## Ga₆Al₂NP₇ (space group Pm, monoclinic), neutral Ga vacancy (site 2 of 6), 32-atom host supercell
PBEsol results
remark: doubtful
calculated largest gap near E_F: 0.461 eV

## ordered Hf₀.₅Ti₀.₅O₂ (space group Pnc2, orthorhombic), Pd at the Ti position, 1 out of 4
GW (G0W0 from HSE06) results
calculated largest gap near E_F: 3.540 eV
calculated energy of the lowest unoccupied state relative to the highest occupied state: 3.540 eV
lab value: Hf0.5Ti0.5O2 (orthorhombic, Pbcn): optical gap = 3.42 eV (film, as deposited, indirect allowed transition, XPS Hf:Ti 0.48:0.52, optical absorption)

## beryllium diphosphide (space group C2/c, monoclinic), vanadium at the P position (site 1 of 5), 1 out of 16
evGW0@r²SCAN results
calculated largest gap near E_F: 0.277 eV
calculated energy of the lowest unoccupied state relative to the highest occupied state: 0.277 eV

## Ga₅AlP₃As₃ (space group P3m1, trigonal)
PBEsol results
calculated largest gap near E_F: 0.877 eV
calculated energy of the lowest unoccupied state relative to the highest occupied state: 0.877 eV

## ordered Ga₀.₇₅Al₀.₂₅As₀.₃₇₅Sb₀.₆₂₅ (space group Pm, monoclinic)
HSE06 results
calculated largest gap near E_F: 1.003 eV
calculated energy of the lowest unoccupied state relative to the highest occupied state: 1.003 eV

## TaVO5 (space group Pnma), Ir substituting for V, 1 in 4
LAK results
calculated largest gap near E_F: 1.274 eV
calculated energy of the lowest unoccupied state relative to the highest occupied state: 1.274 eV

## SrBi2S4 (space group Cmcm), As substituting for S (next to 4 Bi), 1 in 16
DD-RSH-CAM results
remark: doubtful: the cell's symmetry or starting geometry may have kept it from a lower structure
calculated largest gap near E_F: 0.707 eV
calculated energy of the lowest unoccupied state relative to the highest occupied state: 0.707 eV

## vanadium gallium oxide V₃GaO₈ (space group Cm, monoclinic), Ti at the vanadium position (site 1 of 3), 11.1% Ti doping
r2SCAN results
calculated largest gap near E_F: 1.145 eV

## PbFCl-type calcium hydride chloride (space group P4/nmm, tetragonal)
HSE06 results
calculated largest gap near E_F: 5.034 eV
calculated energy of the lowest unoccupied state relative to the highest occupied state: 5.034 eV

## sulphotsumoite (Bi₃Te₂S)
SCAN0 results
remark: doubtful
calculated largest gap near E_F: 0.315 eV
calculated energy of the lowest unoccupied state relative to the highest occupied state: 0.315 eV

## barium tin oxide BaSn₂O₃ (space group Pnna, orthorhombic), neutral Sn self-interstitial, 24-atom host supercell
r2SCAN results
calculated largest gap near E_F: 0.793 eV
calculated energy of the lowest unoccupied state relative to the highest occupied state: 0.793 eV

## zinc oxide (space group P3m1, trigonal)
r²SCAN+D3(BJ)-ATM results
calculated largest gap near E_F: 1.205 eV
calculated energy of the lowest unoccupied state relative to the highest occupied state: 1.205 eV
lab value: ZnO (P63mc): band gap = 3.25 eV

## ordered Cd₀.₆Zn₀.₄S₀.₈Te₀.₂ (space group C2, monoclinic), Au at the Cd position (site 1 of 3), 1 out of 9
HSE06 results
remark: doubtful
calculated largest gap near E_F: 0.747 eV

## Ga4TeS3 (space group Cm), I substituting for S (site 1 of 3), 1 in 12
PBEsol+D3(BJ) results
calculated largest gap near E_F: 0.893 eV
calculated energy of the lowest unoccupied state relative to the highest occupied state: 0.000 eV

## MgBeSi₂P₄ (space group I4̄, tetragonal), Sb at the Si position (site 2 of 2), 1 out of 10
r2SCAN results
calculated largest gap near E_F: 1.146 eV
calculated energy of the lowest unoccupied state relative to the highest occupied state: 0.000 eV

## Al₂B₄N₅As (space group Cm, monoclinic), Ga at the Al position (site 1 of 2), 1 out of 8
HSE06 results
calculated largest gap near E_F: 0.631 eV
calculated energy of the lowest unoccupied state relative to the highest occupied state: 0.631 eV

## ordered PbSe₀.₃₇₅Te₀.₆₂₅ (space group P2/m, monoclinic), Sb at the Te position (site 1 of 3), 1 out of 10
HSE06 results
calculated largest gap near E_F: 0.721 eV
calculated energy of the lowest unoccupied state relative to the highest occupied state: 0.000 eV

## K2NiF4-type dicalcium silicate, Pd at the Si position, 1 out of 5
GW (G0W0 from r²SCAN) results
calculated largest gap near E_F: 4.222 eV
calculated energy of the lowest unoccupied state relative to the highest occupied state: 4.222 eV

## Cd3HgSe4 (space group Pmn21), As substituting for Se (site 1 of 3), 1 in 16
HSE06 results
calculated largest gap near E_F: 0.915 eV
calculated energy of the lowest unoccupied state relative to the highest occupied state: 0.000 eV

## Cs₃As₂Cl₉ (space group P3̄m1, trigonal), neutral Cs vacancy (site 1 of 2), 28-atom host supercell
OFR2 results
calculated largest gap near E_F: 2.370 eV
calculated energy of the lowest unoccupied state relative to the highest occupied state: 0.000 eV

## aluminum vanadate (space group F4̄3m, cubic), Se at the O position, 1 out of 16
rVV10 results
calculated largest gap near E_F: 2.171 eV
calculated energy of the lowest unoccupied state relative to the highest occupied state: 2.171 eV

## silver thallium tin fluoride AgTlSnF₆ (space group P312, trigonal)
r2SCAN results
calculated largest gap near E_F: 3.137 eV
calculated energy of the lowest unoccupied state relative to the highest occupied state: 3.137 eV

## manganese cobalt oxide MnCoO₄ (space group C2/m, monoclinic), Cr at the Mn position, 1 out of 6
HISS results
calculated largest gap near E_F: 2.821 eV
calculated energy of the lowest unoccupied state relative to the highest occupied state: 2.821 eV
M_tot per cell: 23 Bohr magnetons
largest on-site spin moment: 2.832 Bohr magnetons

## beta-HgS (space group F-43m)
HSE06 results
calculated largest gap near E_F: 0.370 eV
calculated energy of the lowest unoccupied state relative to the highest occupied state: 0.370 eV
lab value: HgS (F-43m): optical gap = 0.54 eV (film, absorption edge from transmission and reflection)